Relaxed structures from a DFT study of interstitial Ta in BeO (P63mc)

They can include metastable forms and reference structures, such as a clean host or a free molecule. Learned potentials proposed many of the starting structures, and made any amorphous part.

A periodic cell (Be52O52Ta, charge -1), relaxed in DD-RSH-CAM with forces of up to 0.41 eV/Å left:
105
Lattice="6.7271 6.991 0 -2.6908 9.3213 0 4.0363 2.3303 8.741" pbc="T T T"
Be -0.014 6.008 0
Be 4.183 8.701 0.021
Be 1.346 13.231 -0.001
Be 0.128 4.262 1.459
Be 5.966 9.533 1.495
O -0.056 10.896 1.648
O 2.633 10.896 1.647
O 4.014 13.236 1.645
O 4.064 3.889 1.659
O 1.615 4.144 1.707
O 0.022 6.172 1.74
O 5.34 6.154 1.651
O 2.756 6.332 1.662
O 6.674 8.22 1.696
O -1.322 8.491 1.651
O 1.342 8.568 1.66
O 4.055 8.596 1.727
O 5.234 10.99 1.869
Be 2.699 3.129 2.195
Be 4.027 5.428 2.179
Be 5.329 7.626 2.247
Be 0.009 7.776 2.186
Be 2.701 7.836 2.197
Be -1.354 10.052 2.205
Be 1.298 10.125 2.172
Be 2.683 12.443 2.173
Be 4.033 14.764 2.166
Be 1.508 5.594 2.289
Be 3.924 10.158 2.279
Be 5.284 12.525 2.3
O 2.671 3.098 3.813
O 4.023 5.447 3.843
O -0.01 7.797 3.827
O 5.354 7.78 3.838
O 8.066 7.767 3.836
O 1.327 10.123 3.82
O 2.696 12.431 3.811
O 4.036 14.771 3.805
O 1.358 5.501 3.89
O 2.678 7.797 3.857
O 3.989 10.118 3.888
O 6.704 10.132 3.941
O 5.352 12.489 3.896
Be 4.016 3.841 4.296
Be 1.302 3.879 4.348
Be 5.415 6.248 4.316
Be 6.729 8.613 4.347
Be 2.689 6.252 4.394
Be 1.318 8.58 4.35
Be 4.029 8.572 4.382
Be -0.025 10.879 4.352
Be 2.668 10.89 4.396
Be 5.394 10.884 4.391
Be 4.007 13.233 4.394
Be 6.703 13.253 4.378
Be 5.369 15.557 4.366
O 4.023 3.801 5.876
O 5.456 6.272 5.887
O 9.396 8.539 5.982
O 1.3 8.584 5.969
O 4.044 8.573 6.002
O 6.746 8.578 6
O 2.674 10.872 6.031
O 8.069 10.901 6
O 3.99 13.233 6.028
O 6.671 13.254 5.99
O 5.371 15.554 6.007
O 2.702 6.236 6.054
O 5.362 10.912 6.052
Be 4.174 5.364 6.229
Be 2.667 3.094 6.495
Be 5.421 7.812 6.504
Be 8.058 7.787 6.54
Be 2.655 7.895 6.504
Be 7.954 12.429 6.503
Be 6.7 14.792 6.546
Be 1.315 10.126 6.552
Be 4.042 10.112 6.596
Be 6.73 10.13 6.566
Be 2.665 12.417 6.561
Be 5.333 12.453 6.566
Be 4.035 14.788 6.557
O 4.493 5.171 7.704
O 5.514 7.853 8.113
O 2.557 8.063 8.074
O 9.397 10.005 8.112
O 7.768 12.438 8.082
O 6.784 5.467 8.214
O 8.072 7.776 8.196
O 4.059 10.097 8.22
O 6.743 10.142 8.208
O 2.69 12.356 8.21
O 5.294 12.456 8.208
O 6.692 14.801 8.194
O 8.027 17.139 8.198
Ta 3.048 6.032 8.435
Be 3.997 3.753 8.711
Be 5.489 6.336 8.711
Be 9.389 8.538 8.711
Be 6.771 8.634 8.704
Be 2.716 10.833 8.733
Be 5.382 10.876 8.721
Be 3.98 13.216 8.735
Be 6.611 13.241 8.715
Be 8.006 15.617 8.715

A periodic cell (Be52O52Ta, charge -2, net moment 1 μB), relaxed in DD-RSH-CAM with forces of up to 0.30 eV/Å left:
105
Lattice="6.7271 6.991 0 -2.6908 9.3213 0 4.0363 2.3303 8.741" pbc="T T T"
Be 0.017 5.873 0.023
Be 1.333 13.23 0.001
Be 4.373 8.774 0.058
Be 0.184 4.209 1.43
Be 5.986 9.493 1.458
O 2.647 10.892 1.647
O 4.03 13.23 1.643
O 4.068 3.884 1.661
O 5.343 6.152 1.655
O 2.749 6.318 1.664
O -1.321 8.495 1.654
O 1.349 8.572 1.66
O 4.06 8.581 1.741
O -0.049 10.893 1.654
O 1.603 4.124 1.832
O 0.038 6.195 1.756
O 6.683 8.231 1.788
O 5.261 10.971 1.903
Be 2.699 3.126 2.209
Be 4.021 5.428 2.174
Be 0.015 7.777 2.173
Be 2.705 7.827 2.178
Be -1.352 10.054 2.212
Be 1.305 10.121 2.166
Be 2.693 12.441 2.167
Be 4.04 14.765 2.163
Be 1.5 5.586 2.313
Be 5.34 7.625 2.266
Be 3.943 10.144 2.283
Be 5.32 12.516 2.294
O 2.686 3.083 3.833
O 4.016 5.446 3.844
O -0.009 7.802 3.829
O 8.081 7.759 3.85
O 1.335 10.121 3.817
O 2.699 12.434 3.809
O 4.037 14.77 3.805
O 1.359 5.518 3.921
O 2.677 7.796 3.857
O 5.345 7.771 3.858
O 3.987 10.119 3.891
O 5.357 12.494 3.897
O 6.704 10.13 3.963
Be 4.016 3.843 4.304
Be 1.302 3.878 4.345
Be 5.407 6.242 4.32
Be 1.321 8.579 4.348
Be 6.733 8.611 4.342
Be 2.687 6.259 4.415
Be 4.026 8.573 4.382
Be -0.017 10.871 4.358
Be 2.67 10.892 4.396
Be 5.399 10.884 4.394
Be 4.011 13.232 4.392
Be 6.706 13.259 4.386
Be 5.373 15.555 4.369
O 4.015 3.805 5.877
O 5.45 6.272 5.885
O 9.397 8.527 5.979
O 1.297 8.588 5.965
O 4.048 8.587 5.993
O 6.755 8.571 5.985
O 2.665 10.88 6.025
O 5.357 10.924 6.041
O 8.068 10.895 5.991
O 3.987 13.235 6.024
O 6.668 13.259 5.994
O 5.368 15.548 6.01
O 2.699 6.25 6.076
Be 4.156 5.373 6.259
Be 2.652 3.087 6.483
Be 5.424 7.824 6.483
Be 8.055 7.784 6.543
Be 2.669 7.913 6.506
Be 7.95 12.408 6.516
Be 1.316 10.127 6.557
Be 4.042 10.128 6.608
Be 6.721 10.125 6.578
Be 2.659 12.424 6.566
Be 5.33 12.455 6.572
Be 4.029 14.784 6.56
Be 6.702 14.791 6.551
O 4.495 5.175 7.699
O 5.526 7.838 8.071
O 2.577 8.133 8.051
O 9.395 9.978 8.079
O 7.717 12.391 8.069
O 6.78 5.466 8.212
O 8.074 7.769 8.197
O 6.678 10.098 8.178
O 4.049 10.159 8.201
O 2.677 12.371 8.209
O 5.278 12.473 8.208
O 6.701 14.799 8.198
O 8.019 17.15 8.201
Ta 2.949 6.099 8.49
Be 5.355 6.286 8.534
Be 3.958 3.881 8.561
Be 9.387 8.544 8.708
Be 6.754 8.625 8.687
Be 2.718 10.854 8.728
Be 5.378 10.868 8.7
Be 3.963 13.223 8.735
Be 6.599 13.224 8.712
Be 8.018 15.637 8.709

A periodic cell (Be52O52Ta, charge -3), relaxed in DD-RSH-CAM with forces of up to 0.21 eV/Å left:
105
Lattice="6.7271 6.991 0 -2.6908 9.3213 0 4.0363 2.3303 8.741" pbc="T T T"
Be 4.435 8.796 0.042
Be -0.097 10.911 0.002
Be 1.321 13.227 0
Be 0.038 5.752 0.052
Be 0.267 4.094 1.407
Be 6.009 9.418 1.422
O 2.669 10.89 1.645
O 4.05 13.217 1.641
O 4.072 3.876 1.661
O 5.34 6.142 1.657
O 2.736 6.311 1.66
O -1.326 8.504 1.657
O 1.349 8.584 1.657
O -0.049 10.896 1.667
O 0.056 6.233 1.762
O 4.056 8.555 1.75
O 6.669 8.225 1.936
O 1.596 4.121 1.988
O 5.321 10.922 1.973
Be 2.702 3.122 2.233
Be 4.008 5.422 2.166
Be 0.015 7.786 2.166
Be 2.699 7.825 2.167
Be -1.357 10.053 2.235
Be 1.317 10.125 2.162
Be 2.709 12.437 2.161
Be 4.045 14.761 2.162
Be 1.472 5.598 2.334
Be 5.322 7.615 2.298
Be 3.985 10.126 2.271
Be 5.373 12.481 2.268
O 4.009 5.441 3.836
O -0.011 7.814 3.835
O 1.344 10.117 3.816
O 2.706 12.436 3.802
O 4.034 14.772 3.805
O 2.706 3.061 3.854
O 1.348 5.546 3.947
O 2.668 7.8 3.851
O 5.316 7.761 3.886
O 8.099 7.75 3.876
O 3.983 10.117 3.894
O 5.364 12.502 3.896
O 6.705 10.128 4.008
Be 4.019 3.837 4.302
Be 1.303 3.884 4.33
Be 5.398 6.24 4.323
Be 6.732 8.608 4.334
Be 2.675 6.272 4.417
Be 1.322 8.578 4.354
Be 4.014 8.578 4.386
Be -0.005 10.86 4.37
Be 2.674 10.893 4.391
Be 5.401 10.889 4.391
Be 4.019 13.231 4.385
Be 6.702 13.27 4.397
Be 5.375 15.555 4.378
O 4.004 3.8 5.862
O 5.448 6.285 5.874
O 9.399 8.513 5.98
O 1.302 8.59 5.97
O 4.045 8.607 5.989
O 6.759 8.57 5.981
O 2.656 10.889 6.018
O 5.351 10.94 6.038
O 8.069 10.898 5.982
O 3.983 13.24 6.02
O 6.665 13.268 6
O 5.368 15.546 6.017
O 2.689 6.268 6.053
Be 4.115 5.396 6.232
Be 2.638 3.081 6.463
Be 5.418 7.844 6.467
Be 8.051 7.783 6.546
Be 2.692 7.908 6.529
Be 7.969 12.404 6.527
Be 1.319 10.125 6.563
Be 4.036 10.149 6.614
Be 6.717 10.132 6.569
Be 2.649 12.438 6.563
Be 5.332 12.465 6.578
Be 4.017 14.787 6.557
Be 6.708 14.791 6.558
O 4.512 5.161 7.625
O 5.533 7.857 8.043
O 9.381 9.952 8.044
O 2.597 8.151 8.053
O 7.701 12.38 8.054
O 6.767 5.476 8.208
O 8.071 7.763 8.2
O 6.652 10.098 8.163
O 4.034 10.229 8.182
O 2.654 12.389 8.211
O 5.266 12.499 8.212
O 6.706 14.803 8.205
O 8.019 17.152 8.206
Be 3.922 3.952 8.412
Be 5.275 6.283 8.381
Ta 2.937 6.103 8.55
Be 9.383 8.542 8.703
Be 6.744 8.632 8.676
Be 2.713 10.879 8.727
Be 5.367 10.882 8.687
Be 6.602 13.219 8.708
Be 8.039 15.64 8.71

A periodic cell (Be52O52Ta, charge -4, net moment 1 μB), relaxed in DD-RSH-CAM with forces of up to 0.12 eV/Å left:
105
Lattice="6.7271 6.991 0 -2.6908 9.3213 0 4.0363 2.3303 8.741" pbc="T T T"
Be 1.327 3.946 0.009
Be 2.762 6.36 0.026
Be 1.225 8.609 0.01
Be 3.574 8.908 0.006
Be 1.316 13.255 0.002
Be 5.302 10.21 0.215
Ta 5.092 7.887 1.184
O 0.42 1.645 1.345
O 5.473 5.795 1.31
O 1.018 8.686 1.545
O 3.295 8.897 1.511
O 1.408 3.986 1.586
O 3.984 3.955 1.635
O -0.026 6.247 1.617
O -1.421 8.537 1.58
O 0.032 10.945 1.632
O 2.517 11.089 1.551
O 4.077 13.166 1.628
O 2.593 6.228 1.659
O 5.373 10.963 1.698
Be 2.652 3.179 2.109
Be 1.309 5.44 2.128
Be 4.08 5.6 2.112
Be -0.065 7.798 2.103
Be -1.287 10.106 2.094
Be 1.353 10.139 2.074
Be 5.388 12.432 2.129
Be 2.648 12.494 2.112
Be 4.026 14.725 2.092
Be 6.333 9.718 2.195
Be 4.295 9.839 2.282
Be 3.102 7.614 2.364
Be 5.236 7.875 3.115
O 2.676 3.128 3.812
O 1.323 5.455 3.835
O -0.048 7.784 3.79
O 8.059 7.782 3.801
O 1.343 10.11 3.786
O 5.373 12.442 3.822
O 2.68 12.456 3.798
O 4.004 14.763 3.807
O 4.031 5.446 3.865
O 2.647 7.776 3.926
O 4.006 10.118 3.906
O 6.723 10.087 3.885
Be 1.335 3.902 4.333
Be 4.024 3.9 4.316
Be 1.3 8.557 4.306
Be 0.003 10.881 4.287
Be 2.669 10.903 4.298
Be 4.031 13.212 4.316
Be 6.702 13.226 4.321
Be 5.346 15.549 4.314
Be 2.673 6.216 4.386
Be 5.374 10.891 4.36
Be 5.37 6.145 4.476
O 5.398 7.774 4.494
Be 3.925 8.606 4.54
Be 6.796 8.599 4.491
O 4.055 3.897 5.944
O 2.678 10.902 5.948
O 6.733 17.83 5.911
O 2.685 6.231 6.009
O 1.308 8.541 5.953
O 5.364 10.914 5.99
O 8.094 10.908 6.021
O 4.043 13.223 5.955
O 6.696 13.247 5.951
O 5.347 15.546 5.958
O 5.388 6.145 6.093
O 3.959 8.61 6.114
O 6.804 8.623 6.095
Be 2.754 3.066 6.493
Be 4.02 5.448 6.55
Be 5.385 7.797 6.545
Be 8.077 7.773 6.513
Be 1.369 10.077 6.464
Be 2.712 12.436 6.483
Be 5.373 12.464 6.523
Be 8.049 12.491 6.522
Be 6.703 14.796 6.513
Be 2.659 7.781 6.623
Be 4.009 10.143 6.565
Be 6.725 10.16 6.556
Be 4.034 14.751 6.57
O 9.815 9.804 7.97
O 4.074 5.466 8.113
O 8.049 7.739 8.088
O 6.565 10.193 8.118
O 2.834 12.417 8.075
O 5.364 12.502 8.136
O 7.907 12.631 8.081
O 6.69 14.859 8.139
O 8.171 16.978 8.055
O 6.738 5.456 8.183
O 2.7 7.844 8.166
O 5.391 7.818 8.17
O 4.004 10.131 8.158
Be 9.501 8.308 8.503
Be 4.227 3.941 8.557
Be 4.008 8.539 8.692
Be 2.683 10.873 8.663
Be 4.061 13.243 8.733
Be 6.65 13.36 8.732
Be 8.133 15.491 8.706

A periodic cell (Be52O52Ta, charge -5), relaxed in DD-RSH-CAM:
105
Lattice="6.7271 6.991 0 -2.6908 9.3213 0 4.0363 2.3303 8.741" pbc="T T T"
Be 1.208 8.59 0
Be 3.572 8.856 0.045
Be 1.295 13.272 0.005
Be 3.212 6.665 0.234
Be 5.291 10.185 0.217
Ta 5.132 7.89 1.199
O 0.447 1.631 1.325
O 5.538 5.776 1.314
O 1.032 8.68 1.538
O 2.495 11.11 1.534
O 1.363 3.955 1.592
O 3.967 3.966 1.621
O -0.053 6.24 1.614
O -1.4 8.53 1.581
O 3.32 8.951 1.566
O 0.037 10.939 1.635
O 4.074 13.154 1.631
O 2.52 6.229 1.685
O 5.38 10.969 1.699
Be 2.652 3.188 2.095
Be 1.28 5.429 2.098
Be 4.109 5.771 2.096
Be -0.053 7.787 2.091
Be -1.28 10.097 2.093
Be 1.365 10.14 2.062
Be 5.378 12.431 2.125
Be 2.623 12.513 2.092
Be 4.055 14.712 2.101
Be 6.399 9.752 2.161
Be 3.095 7.61 2.318
Be 4.357 9.828 2.303
Be 5.263 7.841 3.136
O 2.673 3.129 3.808
O 1.312 5.447 3.845
O -0.043 7.78 3.788
O 8.063 7.78 3.808
O 1.347 10.111 3.783
O 5.373 12.441 3.826
O 2.678 12.459 3.79
O 4.015 14.755 3.811
O 4.029 5.454 3.871
O 2.655 7.781 3.918
O 4.019 10.122 3.91
O 6.731 10.092 3.9
Be 1.336 3.903 4.344
Be 4.022 3.907 4.298
Be 1.306 8.554 4.298
Be 0.004 10.884 4.286
Be 2.673 10.905 4.287
Be 4.031 13.207 4.313
Be 6.705 13.222 4.324
Be 5.35 15.546 4.317
Be 2.669 6.217 4.371
Be 5.38 10.891 4.367
Be 5.366 6.135 4.477
O 5.381 7.773 4.516
Be 3.92 8.609 4.538
Be 6.788 8.601 4.502
O 4.054 3.89 5.925
O 1.292 8.544 5.943
O 2.671 10.903 5.937
O 4.044 13.215 5.95
O 6.728 17.836 5.91
O 2.674 6.228 6.003
O 5.359 10.912 5.992
O 8.093 10.899 6.031
O 6.693 13.242 5.956
O 5.34 15.543 5.957
O 5.383 6.115 6.077
O 3.924 8.618 6.102
O 6.793 8.619 6.105
Be 2.761 3.068 6.496
Be 4.011 5.437 6.538
Be 8.062 7.776 6.526
Be 1.357 10.08 6.464
Be 2.712 12.432 6.472
Be 5.37 12.459 6.527
Be 8.047 12.478 6.535
Be 6.694 14.796 6.516
Be 2.639 7.78 6.619
Be 5.348 7.774 6.575
Be 3.996 10.137 6.563
Be 6.71 10.146 6.578
Be 4.026 14.747 6.572
O 9.862 9.83 7.964
O 8.162 16.986 8.046
O 4.047 5.418 8.095
O 5.226 7.713 8.116
O 8.066 7.735 8.082
O 6.524 10.212 8.121
O 2.854 12.406 8.062
O 5.356 12.504 8.132
O 7.905 12.597 8.091
O 6.677 14.852 8.131
O 6.723 5.452 8.179
O 2.643 7.841 8.155
O 3.986 10.119 8.15
Be 4.247 3.915 8.534
Be 9.481 8.331 8.524
Be 5.318 6.276 8.729
Be 3.985 8.495 8.669
Be 2.678 10.861 8.655
Be 4.064 13.245 8.732
Be 6.65 13.35 8.727
Be 8.102 15.5 8.703

A periodic cell (Be52O52Ta, charge +1), relaxed in DD-RSH-CAM:
105
Lattice="6.7271 6.991 0 -2.6908 9.3213 0 4.0363 2.3303 8.741" pbc="T T T"
Be 3.954 8.47 0.026
Be 2.571 10.877 0.022
Be -0.099 4.61 1.225
O 4.016 3.896 1.646
O 5.366 6.228 1.641
O -1.344 8.527 1.638
O 6.729 8.517 1.642
O -0.025 10.888 1.638
O 4.005 13.235 1.642
O 1.278 3.923 1.687
O -0.003 6.146 1.687
O 2.691 6.22 1.653
O 1.334 8.544 1.652
O 4.018 8.548 1.664
O 2.664 10.887 1.656
O 5.384 10.893 1.889
Be 2.696 3.095 2.182
Be 4.04 5.446 2.181
Be -0.01 7.792 2.185
Be 2.681 7.78 2.193
Be 5.364 7.759 2.173
Be -1.339 10.077 2.179
Be 1.322 10.108 2.181
Be 3.99 10.095 2.222
Be 2.66 12.438 2.177
Be 4.021 14.785 2.177
Be 1.448 5.503 2.298
Be 6.683 9.937 2.322
Be 5.213 12.489 2.326
O 2.671 3.107 3.804
O 4.032 5.443 3.829
O -0.014 7.767 3.808
O 2.681 7.774 3.836
O 5.386 7.779 3.804
O 8.069 7.762 3.821
O 1.327 10.114 3.812
O 4.009 10.105 3.846
O 2.687 12.432 3.813
O 4.035 14.764 3.813
O 1.351 5.45 3.88
O 6.726 10.074 3.885
O 5.35 12.459 3.892
Be 4.026 3.864 4.323
Be 5.396 6.23 4.322
Be 1.315 8.568 4.327
Be 4.045 8.559 4.337
Be 1.345 3.869 4.378
Be 2.709 6.234 4.388
Be 6.733 8.52 4.386
Be -0.014 10.877 4.359
Be 2.671 10.88 4.365
Be 5.358 10.877 4.392
Be 3.999 13.23 4.396
Be 6.705 13.232 4.382
Be 5.375 15.54 4.359
O 4.029 3.828 5.935
O 5.427 6.23 5.936
O 1.291 8.59 5.938
O 4.072 8.58 5.949
O 2.721 6.24 6.046
O 6.737 8.541 6.002
O 9.398 8.565 6.003
O 2.685 10.869 6.008
O 5.381 10.892 6.023
O 8.053 10.865 6.001
O 4.008 13.218 6.024
O 6.695 13.223 6.005
O 5.387 15.542 6.004
Be 4.175 5.335 6.408
Be 2.663 7.954 6.417
Be 2.678 3.119 6.535
Be 5.399 7.774 6.484
Be 8.075 7.773 6.542
Be 1.317 10.134 6.535
Be 4.045 10.12 6.539
Be 2.684 12.405 6.544
Be 7.943 12.37 6.51
Be 4.061 14.772 6.538
Be 6.726 14.776 6.537
Be 6.709 10.079 6.55
Be 5.345 12.442 6.557
O 4.419 5.202 7.957
O 2.663 8.229 7.968
O 5.411 7.772 8.122
O 6.807 5.456 8.198
O 8.078 7.781 8.197
O 6.693 10.043 8.203
O 4.08 10.143 8.198
O 9.4 10.153 8.196
O 7.746 12.259 8.191
O 2.712 12.362 8.196
O 5.315 12.444 8.204
O 6.759 14.766 8.197
O 8.015 17.178 8.193
Ta 2.725 6.24 8.285
Be 5.437 6.193 8.633
Be 4.043 8.6 8.634
Be 4.102 3.819 8.713
Be 6.722 8.527 8.709
Be 9.395 8.588 8.727
Be 2.7 10.863 8.719
Be 5.378 10.89 8.731
Be 4.012 13.207 8.72
Be 5.407 15.554 8.728
Be 8.042 15.655 8.712

A periodic cell (Be52O52Ta, charge -1, net moment 2 μB), relaxed in DD-RSH-CAM with forces of up to 0.35 eV/Å left:
105
Lattice="6.7271 6.991 0 -2.6908 9.3213 0 4.0363 2.3303 8.741" pbc="T T T"
Be 1.346 13.226 0.001
Be 0.093 4.387 1.421
Be 5.872 9.529 1.467
O 4.013 13.237 1.649
O 4.055 3.892 1.662
O 1.549 4.091 1.729
O 0.022 6.128 1.722
O 5.357 6.166 1.655
O 2.759 6.31 1.667
O 6.692 8.291 1.714
O -1.318 8.492 1.654
O 1.355 8.555 1.661
O 4.095 8.61 1.708
O -0.045 10.89 1.651
O 2.634 10.896 1.651
O 5.249 10.982 1.885
Be 2.68 3.126 2.192
Be 4.041 5.429 2.185
Be 0.013 7.77 2.188
Be 2.717 7.823 2.199
Be -1.354 10.072 2.202
Be 1.298 10.121 2.176
Be 2.672 12.447 2.178
Be 4.039 14.767 2.173
Be 1.529 5.549 2.301
Be 5.371 7.633 2.251
Be 3.917 10.166 2.287
Be 5.265 12.52 2.315
O 2.677 3.095 3.819
O 4.029 5.445 3.845
O -0.002 7.787 3.821
O 5.362 7.775 3.84
O 8.074 7.763 3.839
O 1.332 10.117 3.82
O 2.697 12.431 3.815
O 4.041 14.769 3.81
O 1.366 5.495 3.896
O 2.69 7.793 3.853
O 3.99 10.119 3.886
O 5.354 12.486 3.899
O 6.7 10.127 3.972
Be 4.017 3.846 4.309
Be 1.302 3.867 4.349
Be 5.413 6.243 4.327
Be 1.326 8.575 4.348
Be 2.7 6.245 4.408
Be 4.04 8.571 4.376
Be 6.735 8.608 4.352
Be -0.02 10.878 4.354
Be 2.668 10.889 4.399
Be 5.4 10.88 4.402
Be 4.008 13.233 4.401
Be 6.711 13.246 4.383
Be 5.375 15.555 4.367
O 4.027 3.807 5.89
O 5.456 6.266 5.898
O 9.403 8.537 5.983
O 1.308 8.584 5.965
O 4.057 8.583 5.99
O 6.752 8.564 6.005
O 2.68 10.872 6.031
O 8.07 10.886 5.998
O 3.997 13.229 6.029
O 6.676 13.248 5.992
O 5.382 15.548 6.008
O 2.7 6.242 6.07
O 5.363 10.911 6.062
Be 4.194 5.354 6.301
Be 2.671 3.097 6.497
Be 5.423 7.803 6.5
Be 8.068 7.78 6.541
Be 2.677 7.916 6.495
Be 7.949 12.398 6.506
Be 6.712 14.786 6.545
Be 1.319 10.129 6.551
Be 4.046 10.119 6.588
Be 6.731 10.112 6.553
Be 2.67 12.418 6.572
Be 5.335 12.451 6.573
Be 4.044 14.782 6.567
O 4.524 5.161 7.758
O 5.505 7.849 8.105
O 2.593 8.154 8.061
O 9.39 10.011 8.108
O 7.707 12.362 8.08
O 6.806 5.461 8.21
O 8.084 7.769 8.199
O 4.077 10.103 8.227
O 6.744 10.106 8.212
O 2.699 12.347 8.208
O 5.286 12.45 8.215
O 6.718 14.79 8.199
O 8.023 17.155 8.2
Ta 2.91 6.115 8.389
Be 3.98 3.881 8.628
Be 5.369 6.276 8.62
Be 4.058 8.446 8.683
Be 6.77 8.592 8.704
Be 9.397 8.552 8.711
Be 2.71 10.852 8.736
Be 5.392 10.88 8.724
Be 8.152 10.947 8.711
Be 3.974 13.218 8.731
Be 6.596 13.227 8.721
Be 8.014 15.644 8.717

A periodic cell (Be52O52Ta, charge -3, net moment 2 μB), relaxed in DD-RSH-CAM with forces of up to 0.38 eV/Å left:
105
Lattice="6.7271 6.991 0 -2.6908 9.3213 0 4.0363 2.3303 8.741" pbc="T T T"
Be 0.032 5.803 0.106
Be 4.379 8.752 0.072
Be 0.257 4.062 1.49
Be 6 9.409 1.488
O 5.337 6.14 1.646
O 1.387 13.188 1.647
O 2.734 6.302 1.65
O -1.32 8.517 1.652
O 1.351 8.59 1.656
O -0.046 10.894 1.661
O 2.661 10.881 1.666
O 4.057 13.234 1.664
O 0.068 6.27 1.767
O 4.036 8.53 1.764
O 6.672 8.202 1.923
O 1.621 4.116 1.968
O 5.368 10.895 2.085
Be 2.722 3.111 2.229
Be 4.012 5.413 2.155
Be 0.018 7.808 2.168
Be 2.685 7.814 2.173
Be -1.348 10.052 2.235
Be 1.318 10.125 2.165
Be 2.721 12.434 2.156
Be 4.049 14.768 2.155
Be 1.476 5.599 2.322
Be 5.317 7.596 2.296
Be 3.973 10.125 2.277
Be 5.372 12.495 2.269
O 2.716 3.058 3.847
O 4.011 5.436 3.822
O -0.012 7.821 3.833
O 2.662 7.801 3.843
O 1.341 10.12 3.822
O 2.712 12.435 3.804
O 4.037 14.78 3.803
O 1.341 5.532 3.926
O 5.321 7.756 3.88
O 8.1 7.753 3.877
O 3.978 10.114 3.901
O 5.368 12.511 3.9
O 6.718 10.11 4.015
Be 4.029 3.836 4.296
Be 1.315 3.866 4.327
Be 5.4 6.235 4.316
Be 1.319 8.584 4.349
Be 6.735 8.595 4.348
Be 2.667 6.27 4.385
Be 4.019 8.577 4.374
Be -0.002 10.86 4.374
Be 2.674 10.892 4.395
Be 5.408 10.887 4.386
Be 4.023 13.235 4.381
Be 6.702 13.274 4.383
Be 5.374 15.557 4.377
O 4.015 3.809 5.861
O 5.443 6.273 5.87
O 2.678 6.273 5.995
O 9.402 8.516 5.991
O 1.304 8.593 5.96
O 4.063 8.605 5.965
O 6.754 8.559 5.996
O 2.659 10.895 6.023
O 5.364 10.942 6.038
O 8.085 10.879 5.96
O 3.987 13.242 6.018
O 6.669 13.273 5.982
O 5.36 15.546 6.013
Be 4.087 5.415 6.202
Be 2.653 3.081 6.462
Be 5.41 7.83 6.467
Be 8.052 7.779 6.547
Be 2.697 7.91 6.471
Be 7.971 12.403 6.458
Be 6.707 14.794 6.542
Be 1.326 10.12 6.573
Be 6.721 10.128 6.57
Be 4.04 10.153 6.611
Be 2.652 12.446 6.556
Be 5.345 12.471 6.581
Be 4.009 14.786 6.55
O 4.353 5.26 7.626
O 2.691 8.181 7.976
O 7.719 12.284 7.969
O 5.468 7.812 8.058
O 9.391 9.998 8.056
O 6.723 5.478 8.204
O 8.06 7.768 8.195
O 6.638 10.066 8.168
O 4.036 10.275 8.179
O 2.639 12.444 8.204
O 5.303 12.517 8.214
O 6.699 14.808 8.168
O 8.026 17.138 8.208
Be 3.925 3.997 8.468
Be 5.241 6.25 8.456
Be 9.394 8.544 8.699
Be 6.716 8.601 8.679
Be 2.7 10.901 8.72
Be 5.373 10.903 8.689
Be 3.962 13.244 8.736
Be 6.715 13.227 8.703
Ta 9.544 13.162 8.719
Be 8.094 15.547 8.71
Be 5.356 15.55 8.726

A periodic cell (Be52O52Ta, net moment 1 μB), relaxed in DD-RSH-CAM:
105
Lattice="6.7271 6.991 0 -2.6908 9.3213 0 4.0363 2.3303 8.741" pbc="T T T"
Be -0.01 4.652 1.236
O 5.371 6.235 1.646
O -1.337 8.519 1.642
O 1.341 8.548 1.65
O 6.74 8.521 1.647
O 4.03 8.569 1.648
O -0.023 10.893 1.64
O 2.679 10.889 1.637
O 4.012 13.236 1.647
O 4.02 3.9 1.651
O 2.705 6.232 1.664
O 1.307 3.945 1.815
O 0.021 6.16 1.794
O 5.414 10.921 1.907
Be 2.685 3.112 2.184
Be 4.043 5.45 2.181
Be 0.001 7.774 2.187
Be 2.69 7.789 2.185
Be 5.373 7.772 2.167
Be -1.334 10.075 2.175
Be 1.329 10.112 2.168
Be 4.011 10.111 2.214
Be 2.669 12.44 2.168
Be 4.027 14.783 2.176
Be 1.465 5.516 2.348
Be 6.71 9.968 2.317
Be 5.251 12.501 2.33
O 2.681 3.097 3.816
O 4.029 5.443 3.83
O -0.015 7.78 3.82
O 2.684 7.775 3.833
O 5.382 7.781 3.801
O 8.073 7.761 3.816
O 1.334 10.115 3.805
O 4.011 10.106 3.843
O 2.689 12.429 3.81
O 4.033 14.765 3.814
O 1.359 5.461 3.921
O 6.724 10.074 3.895
O 5.344 12.463 3.911
Be 4.027 3.858 4.322
Be 5.391 6.228 4.323
Be 1.317 8.568 4.329
Be 4.038 8.559 4.341
Be 1.35 3.868 4.38
Be 2.704 6.233 4.413
Be 6.737 8.527 4.374
Be -0.008 10.875 4.358
Be 2.675 10.878 4.366
Be 5.36 10.878 4.396
Be 3.997 13.229 4.402
Be 6.702 13.241 4.39
Be 5.373 15.542 4.363
O 4.023 3.813 5.92
O 5.414 6.228 5.929
O 1.281 8.584 5.932
O 6.752 8.549 5.974
O 4.058 8.568 5.951
O 9.401 8.557 6
O 2.684 10.86 6.009
O 5.376 10.887 6.027
O 8.053 10.855 5.994
O 3.996 13.217 6.029
O 6.675 13.231 6.001
O 5.372 15.546 6.007
O 2.678 6.211 6.05
Be 4.145 5.334 6.412
Be 2.65 7.914 6.449
Be 2.677 3.116 6.53
Be 5.413 7.781 6.463
Be 8.073 7.775 6.542
Be 1.317 10.123 6.54
Be 6.714 10.082 6.548
Be 7.948 12.379 6.506
Be 6.712 14.777 6.538
Be 4.041 10.102 6.556
Be 2.677 12.399 6.552
Be 5.337 12.441 6.562
Be 4.04 14.775 6.556
O 4.42 5.108 7.919
O 5.529 7.83 8.049
O 2.574 8.247 7.967
O 7.712 12.263 8.106
O 6.773 5.469 8.204
O 8.096 7.79 8.198
O 4.081 10.094 8.201
O 6.705 10.056 8.201
O 9.393 10.149 8.193
O 2.722 12.325 8.203
O 5.295 12.44 8.206
O 6.721 14.775 8.195
O 8.002 17.192 8.196
Ta 2.775 6.235 8.354
Be 5.291 6.275 8.538
Be 4.042 8.428 8.545
Be 4.11 3.792 8.704
Be 6.751 8.545 8.702
Be 9.393 8.598 8.728
Be 2.716 10.825 8.719
Be 7.987 10.835 8.732
Be 5.365 10.868 8.724
Be 3.996 13.222 8.718
Be 6.605 13.203 8.726
Be 5.374 15.558 8.728
Be 8.009 15.665 8.707
